Within PBE+D3(BJ), Cd5ZnS6 (R3) (-3% biaxial strain in the (0001) plane) is found to have a m_h* (harmonic average over directions) of 0.362 m₀.
Within PBEsol, RuBiO3 (Pm-3m, No. 221) is found to have a N(E) within ~0.2 eV of E_F of 0.746 states/eV per atom, a spin polarisation of the electronic states near the Fermi level of -36.78 % and a largest local magnetic moment (spin contribution) of 0.483 μB.
Within r2SCAN, CoNi3Si8 (Pmmm, No. 47) (under biaxial strain of -1.5% in the (001) plane) is found to have a maximum distance from Ni to its first-shell neighbors of 2.333 Å and an out-of-plane strain ε_⊥ for the (001) orientation of 0.990 %.
IrPtNi6Si8 (Pm, No. 6) (under biaxial strain of +2.4% in the (001) plane) was studied in PBEsol, where its N(E) within ~0.4 eV of E_F equals 0.280 states/eV per atom, its strain energy per atom equals 12.78 meV atom⁻¹ and its ⟨σ_∥⟩ (tension positive) equals 6.461 GPa.
Experiment gives unstrained InAs (F-43m) a volume of 27.79 Å³/atom (diffraction). Within PET-OMat-S+D3(BJ) (machine-learned potential), zinc-blende InAs (F-43m) (-1.5% uniaxial strain along [111]) is found to have an average volume per atom of 28.4 A^3/atom.
Within PBEsol, CaMgGe2Si2 (R3m) (-3% uniaxial strain along [1-100]) is found to have a unit-cell parameter a of 3.766 Å, a cell length c of 29.73 Å, a crystallographic density D_x of 3.554 g/cm^3, a mean nearest-neighbour distance of 2.581 Å, a shortest Ge–neighbor distance in the first coordination shell of 2.444 Å and a maximum distance from Ge to its first-shell neighbors of 2.471 Å.
In experiments on Fe0.5Co0.5 (B2, Pm-3m), the ordered moment is 3 μB (for Fe, ordered alloy, approximate value, polarised neutron diffraction). CoFe (Cmmm, No. 65) was studied in PBE, where its N(E) within ~0.2 eV of E_F equals 0.856 states/eV per atom, its spin polarisation of the electronic states near the Fermi level equals -65.42 %, its largest local magnetic moment (spin contribution) equals 2.589 μB and its total energy with respect to the CuPt structure type equals -72.53 meV atom⁻¹.
Within r2SCAN, TaNb7C4N4 (C2, No. 5) (under biaxial strain of +0.8% in the (001) plane) is found to have a unit-cell parameter a of 8.357 Å, a unit-cell edge length b of 10.49 Å, a cell length c of 5.730 Å, a crystallographic density D_x of 8.602 g/cm^3, a mean nearest-neighbour distance of 2.232 Å and a shortest Ta–neighbor distance in the first coordination shell of 2.230 Å.
Within PBE, ordered ScGa0.5Al0.5 (Cmmm, No. 65) is found to have a N(E) within ~0.2 eV of E_F of 0.561 states/eV per atom and a mean Fermi speed of 3.138 10⁵ m/s.
Pb2LuNbO6 (Fm-3m) was studied in PBEsol, where its lowest optical phonon frequency at Γ (imaginary shown as negative) equals -186.1 cm^-1.
TiSe2O6 (P21/c) (+3% biaxial strain in the (100) plane) was studied in PBE, where its maximum distance from Ti to its first-shell neighbors equals 1.975 Å and its out-of-plane strain ε_⊥ for the (100) orientation equals -1.625 %.
C15 LaPt2 (Fd-3m, No. 227) was studied in WC, where its N(E) within ~0.2 eV of E_F equals 0.392 states/eV per atom.
CoNi2Cu3 (Pmmm) (-3% uniaxial strain along [010]) was studied in LDA, where its N(E) within ~0.2 eV of E_F equals 0.847 states/eV per atom, its spin polarisation of the electronic states near the Fermi level equals -56.95 % and its largest local magnetic moment (spin contribution) equals 1.661 μB.
Pb8Cd2S5Te5 (Cm, No. 8) (uniaxially strained by +1% along [100]) was studied in PBE, where its average volume per atom equals 31.4 A^3/atom.
Within PBE+U, Sr4VOsO8 (Cmmm, No. 65) is found to have a unit-cell parameter a of 5.484 Å, a unit-cell edge length b of 5.540 Å and a cell length c of 12.87 Å.
RhAuCd4 (I422, No. 97) was studied in LDA, where its N(E) within ~0.2 eV of E_F equals 0.217 states/eV per atom.
K2PbIF6 (Fm-3m, No. 225) was studied in r2SCAN, where its heat of formation equals -2.06 eV per atom.
Within PBEsol, AgLi2N (P4/mmm) is found to have an average volume per atom of 15.6 A^3/atom.
As measured, CdSnO3 (phase not stated) has a bulk modulus of 185 GPa. cadmium metastannate (R32, No. 155) was studied in MACE-MPA-0 (machine-learned potential), where its bulk modulus B equals 138 GPa.
Within PBE, YV5Al7 (Imm2) is found to have a unit-cell parameter a of 5.288 Å, a unit-cell edge length b of 8.851 Å and a cell length c of 9.121 Å.
Within EAM (force field), CoAg3 (R-3m, No. 166) is found to have a lowest optical phonon frequency at Γ (imaginary shown as negative) of 57.78 cm^-1.
NaTiMn2F10 (Fdd2, No. 43) was studied in r2SCAN, where its magnetization M equals 0.64 Bohr magnetons per atom.
Pb2ZrTiO6 (Pmm2) (started as Pm) was studied in PBE, where its average volume per atom equals 14.3 A^3/atom.
Within SevenNet-l3i5 (machine-learned potential), wurtzite beryllium oxide (uniaxially strained by -3% along [0001]) is found to have a strain energy per atom of 8.752 meV atom⁻¹ and a uniaxial stress σ (positive in tension) of -13.31 GPa.